Simulation summary

r2SCAN+rVV10 gives potassium ruthenium zinc arsenide (K4Ru4Zn2As5) (space group #139) a net magnetization of 0.0 μB per atom.

r²SCAN predicts that intermetallic Ba2RhIr3 (space group #53) has a calculated VBM–CBM gap of 0.0 eV.

r²SCAN predicts that interstitial H in LuIrB4 (space group Cmmm) has a H binding energy (one added atom) of -1.65 eV, a volume occupied by a single inserted H atom of 2.9 Å3 and a change in total cell magnetisation on addition of one hydrogen atom of 0.00 μB.

r²SCAN predicts that intermetallic NiPtAl2 (space group #4) has a net magnetization of 0.0 μB per atom.

r2SCAN+rVV10 gives TiAl3-type Pd3In (space group I4/mmm) a calculated VBM–CBM gap of 0.0 eV.

optB86b-vdW predicts that TlGeCl2F (space group #11) has a ΔEf of -1.4 eV per atom.

r2SCAN+rVV10 gives cesium strontium iodide (space group #63) a net magnetization of 0.0 μB per atom.

r²SCAN gives indium oxychloride (space group #59) a calculated density of 4.56 g/cm³, a signed distance to the hull of all other phases (positive above) of -11 meV atom⁻¹ and a cohesive energy per atom of 3.82 eV per atom. In experiments on it, the density is 4.64 g/cm³.

r²SCAN predicts that titanium niobium tin silicide (TiNb4Sn2Si) (space group #140) has a calculated VBM–CBM gap of 0.0 eV.

Our DFT code (r2SCAN) gives ZnTe:P ([P] = 10^18.3 cm⁻³, growth temperature 625 °C, anion share 0.4) a log10 of the hole concentration in cm⁻³ of 18.15, an acceptor binding energy of 0.0447 eV and a dopant supersaturation of -0.523 eV.

r2SCAN+rVV10 gives a Cs2Mg(CO3)2(0001) slab (space group #166) an E_vac − E_VBM (semilocal DFT) of 2.95 eV and an electron affinity χ from a semilocal functional of -1.74 eV.

PBE-D3(BJ) gives the CAN-structured AlPO4 molecular sieve under 3 bar at 440 K a framework energy above the quartz analogue of 10.4 kJ/mol per T.

VASP (PBEsol with hybrid band edges) predicts that cubic (3C) SiC with aluminum doping of 10^16.5 cm⁻³, grown at 1200 °C, an anion share of 0.6 and a hydrogen pressure of 10^−1 bar (remark: hydrogen from H2 or its compound with the anion, whichever gives it the lower chemical potential) has a log10 of the hole concentration in cm⁻³ of 16.49, an acceptor binding energy of 0.0839 eV, a log10 of the compensating charge concentration in cm⁻³ of 13.16 and a dopant supersaturation of -0.773 eV.

GGA-PBE predicts that OsB (space group P63/mmc) has a net magnetization of 0.0 μB per atom.

VASP (PBEsol with hybrid band edges) predicts that GaN:Mg ([Mg] = 10^15 cm⁻³, growth temperature 1050 °C, anion share 1) has an acceptor binding energy of 0.529 eV.

r²SCAN predicts that AuZr3N2 (space group Cmcm) has a V/N of 15 A^3/atom.

r²SCAN predicts that ordered Ba0.75Ca0.25Nd2PdO5 (space group #30) has a V/N of 15 A^3/atom.

HSE gives NbO2Br (space group Pbcm) a calculated direct gap Eg^dir of 2.78 eV.

GGA-PBEsol gives SrAl6 (space group Cmmm) a calculated density of 2.91 g/cm³ and a D(EF) of 0.45 per eV per atom.

r²SCAN gives europium gallium hydride (EuGa2H2) (space group #164) a V/N of 15 A^3/atom.

r2SCAN+rVV10 gives lead lanthanum fluoride (Pb2LaF7) (space group #139) a V/N of 15 A^3/atom.

r2SCAN+rVV10 predicts that an intermetallic ZrCu2Zn(110) slab (space group #225) has a work function φ of 4.1 eV.

r2SCAN+rVV10 gives europium nickel rhodium iodide (Eu2NiRhI) (space group #187) (remark: the magnetic order is undecided) a net magnetization of 2.8 μB per atom.

r²SCAN gives a (110) slab of actinium rhodium silicide (AcRhSi) (space group #198) a work function φ of 2.6 eV.

r²SCAN gives SrAl2 (space group P4/nmm) a ΔEf of -0.3 eV per atom.

Our DFT code (PBEsol) gives InSe: monolayer InSe with 3 O and 1 Se added, structure 0d969a an E_rel (start = 0) of -5.73 eV.

r2SCAN+rVV10 gives rubidium magnesium phosphide (RbMgP) (space group #129) a net magnetization of 0.0 μB per atom.

r²SCAN gives orthorhombic Au2Pb a V/N of 22 A^3/atom. Measurements on Au2Pb (Fd-3m) find a volume of 20.75 Å³/atom (diffraction).

r²SCAN gives a LaRh2B2C(112) slab (space group #139) a surface energy of 1.6 J/m^2.

r²SCAN gives a neutral Zn vacancy in sphalerite (zinc sulfide) (in the zinc-rich limit) a defect formation enthalpy ΔHf of 4.7 eV.

r²SCAN gives delafossite NdCuO2 a V/N of 17 A^3/atom. When it is measured, the volume is 16.99 Å³/atom (diffraction).

r²SCAN predicts that Na2MgZnH6 (space group P21/c) has a calculated density of 2.30 g/cm³ and a cohesive energy per atom of 2.11 eV per atom.